First-principles data

Lu2O2S (P-3m1) by PBE0@PBE => computed band gap 4.95 eV [measured: optical gap 4.48 eV (at an unstated temperature, by diffuse reflectance, on a powder)]
trigonal ZnCd5Te6 (No. 157), -1% (0001) biaxial strain by HSEsol => computed minimum direct band gap 1.428 eV
rhombohedral GaAl3O6 (No. 146), uniaxial strain ε = +2% along [11-20] by DFT-PBEsol => mean ε_trans -0.486 %
cubic LiZrZn2 (No. 225), under 2 GPa by DFT-r2SCAN => computed band gap 0.00 eV
orthorhombic Pt3Ag (No. 65), uniaxial strain ε = -1.5% along [001] by EAM (force field) => strain energy Es 2.265 meV atom⁻¹, uniaxial normal stress (compression negative) -3.267 GPa
monoclinic SnGe2Si3N8 (No. 6) by PET-OMAD-S (machine-learned potential) => mean atomic volume 12.0 Å^3/atom
triclinic Cs2Fe2As2O9 (No. 2) by DFT-r2SCAN => net magnetization 0.00 Bohr magnetons per atom
wurtzite MgO (No. 186) by DFT-PBEsol => ΔEf -2.71 eV per atom [measured: MgO (Fm-3m): formation enthalpy -601.23 kJ/mol, or -3.1157 eV/atom (298 K, combustion calorimetry)]